Calculated properties

CaCdCl4, ultrathin sheet, at the lattice parameters of CaZnCl4 by PBEsol (remark: without LO-TO splitting) -> top zone-centre optical mode 306 1/cm
orthorhombic tridymite (SiO2) [C2221, no. 20], uniaxial [100] strain of -1.2% by HSE06@PBE -> theoretical band-gap energy 7.4 eV [observed: unstrained SiO2 (hexagonal, P3121): band gap = 8.9 eV (direct)]
fcc Ni, ferromagnetic by AM05 -> mean density of states in a window of roughly ±0.4 eV centred on EF 1.488 states/eV per atom, spin polarisation in the vicinity of the Fermi level -68.98 %, maximum spin magnetic moment on a single atom 0.680 μB [observed: Ni (Fm-3m): ordered moment = 0.62 μB (for Ni, neutron scattering)]
La2Ru3Fe3Si4 [P2/m, no. 10], uniaxial [010] strain of -1% by r2SCAN -> mean density of states in a window of roughly ±0.4 eV centred on EF 0.565 states/eV per atom, spin polarisation in the vicinity of the Fermi level -35.83 %, maximum spin magnetic moment on a single atom 2.014 μB
AlNiCu [P3m1] by EAM (force field) (remark: doubtful: it relaxed to a cell whose proportions differ from the given one's by over 8%) -> Hill-averaged shear modulus GH 24.66 GPa, polycrystalline Young's modulus (Hill) 65.90 GPa, C11 109.6 GPa, C12 48.84 GPa, C13 38.91 GPa, C33 131.1 GPa
HfSi3C2Ge2 [P3m1, no. 156] by PET-MAD-S 1.6 (machine-learned potential) -> heat of formation 0.2 eV/atom
orthorhombic CsPbBr3 [Pnma] by r2SCAN -> electron effective mass m* 0.71 m₀
Pt4Pd3NiSi8 [Pm, no. 6] by MACE-MPA-0 (machine-learned potential) -> volume per atom 15 Å3/atom
ordered Mg0.25Zn0.75O [P3m1, no. 156], +4.5% uniaxial deformation along [0001], cell otherwise fixed by PBEsol -> theoretical band-gap energy 1.0 eV [observed: Mg0.25Zn0.75O (alloy, P63mc): band gap = 3.83 eV (film, optical absorption)]
Ga7Te10 [R32, no. 155] by r2SCAN -> electron effective mass m* 0.75 m₀
dolomite CaMgC2O6 [R-3], -3.6% biaxial strain in the (0001) plane, other dimensions held by HSE06@PBE -> theoretical band-gap energy 7.3 eV
PbCdSe2 [P3m1, no. 156] by WC -> theoretical band-gap energy 0.9 eV
C15 NbCr2 [Fd-3m] by PBE -> cell parameter a 6.941 angstrom, D_calc 7.822 g/cm^3, mean NN distance 2.595 angstrom, shortest Nb–X distance (X in the first shell) 2.878 angstrom, first-shell Nb bond distance (max.) 3.006 angstrom [observed: a = 6.974 Å (diffraction), density = 7.7 g/cm³]
W2NbCrN4 [P3m1, no. 156] by PET-OMat-S (machine-learned potential) -> volume per atom 10 Å3/atom
Mn3FeSi2O8 [P21, no. 4] by PBE+U -> cell parameter a 4.948 angstrom, length of lattice vector b 10.69 angstrom, lattice constant c 6.283 angstrom, conventional-cell β 90.00 °
In3Ga5Se6S2 [P3m1, no. 156], biaxially strained by +1% in the (0001) plane by r2SCAN+D3(BJ) -> volume per atom 26 Å3/atom